Simulation summary

[DFT (PBEsol)] InAl₂As₃ in No. 156: volume = 25 Å³ per atom
[PBEsol+D3(BJ)] InGaO₃ in No. 155: volume = 11 Å³ per atom [expt.: InGaO3 (P63/mmc): volume = 11.42 Å³/atom (diffraction)]
[SevenNet-l3i5 (machine-learned potential)] ZnCdIn₄O₈ in No. 216: volume = 14 Å³ per atom
[non-SCC DFTB+LJ (tight binding)] 3C-SiC: volume = 11 Å³ per atom [expt.: volume = 10.35 Å³/atom (diffraction)]
[DFT (PBEsol)] ordered Mg₀.₅Zn₀.₅O in No. 123: volume = 10 Å³ per atom
[r2SCAN+rVV10] InS in No. 160: volume = 26 Å³ per atom [expt.: InS (Pnnm): volume = 23.29 Å³/atom (diffraction)]
[PBE+D3(BJ)] In6Te2Se3S in Cm: volume = 31 Å³ per atom
[DFT (LDA)] MoGeSi in No. 107: volume = 14 Å³ per atom
[DFT (r2SCAN)] Hg₃Zn₂SeTe₄ in No. 8: volume = 31 Å³ per atom
[PET-MAD-S 1.6 (machine-learned potential)] Ag₂Ga₂Se₃S in No. 5: volume = 24 Å³ per atom
[DFT (PBE)] α-PbF2 in Pnma: volume = 17 Å³ per atom [expt.: volume = 15.91 Å³/atom (diffraction)]
[DFT (PBE)] InGa₂As₃ in No. 44: volume = 26 Å³ per atom
[DFT (LDA)] 1T-TiSe₂ in No. 164: volume = 20 Å³ per atom [expt.: volume = 21.80 Å³/atom (diffraction)]
[DFT (PBEsol)] In4GaSb5 in Imm2: volume = 33 Å³ per atom
[SevenNet-0 (machine-learned potential)] YNbO4 in P2/c: volume = 13 Å³ per atom [expt.: YNbO4 (C2/c): volume = 12.36 Å³/atom (diffraction)]
[DFT (PBEsol)] HfTi₂N₃ in No. 164: volume = 10 Å³ per atom
[DFT (LDA)] ordered Bi₂Se₁.₅Te₁.₅ in No. 10: volume = 31 Å³ per atom
[PET-OMat-S (machine-learned potential)] WGeSi in No. 107: volume = 15 Å³ per atom
[MEAM (force field)] TiAl₂ in No. 65: volume = 16 Å³ per atom [expt.: volume = 16.09 Å³/atom (diffraction)]
[MACE-MPA-0+D3(BJ) (machine-learned potential)] CrBr₂ in No. 12 (remark: not the ground state): volume = 26 Å³ per atom
[DFT (PBEsol)] Si7Ge in P-43m: volume = 20 Å³ per atom
[SevenNet-l3i5+D3(BJ) (machine-learned potential)] ordered In₀.₇₅Al₀.₂₅N in No. 6: volume = 14 Å³ per atom
[SevenNet-l3i5 (machine-learned potential)] CoPt2Si6 in Immm: volume = 15 Å³ per atom
[DFT (LDA)] orthorhombic NiGe in No. 62: volume = 13 Å³ per atom [expt.: volume = 13.40 Å³/atom (diffraction)]
[PET-OMAD-S+D3(BJ) (machine-learned potential)] SiS2-type BeCl₂: volume = 21 Å³ per atom [expt.: volume = 22.58 Å³/atom (diffraction)]
[DFT (r2SCAN)] HfSiO4 in Cmmm: volume = 10 Å³ per atom [expt.: HfSiO4 (I41/amd): volume = 10.73 Å³/atom (diffraction)]
[SevenNet-0 (machine-learned potential)] YScIn₂N₄ in No. 8: volume = 13 Å³ per atom
[EAM (force field)] W₆Ta in No. 2: volume = 16 Å³ per atom
[DFT (LDA)] Zr2O2STe in P21: volume = 16 Å³ per atom
[PET-MAD-S 1.6+D3(BJ) (machine-learned potential)] Bi₂Sb₂SeTe₅ in No. 12: volume = 33 Å³ per atom
[PET-OMat-S (machine-learned potential)] CuPt-ordered GaP₀.₅As₀.₅ in No. 160: volume = 22 Å³ per atom
[PET-OMat-S (machine-learned potential)] BaMg₂Tl in No. 225: volume = 30 Å³ per atom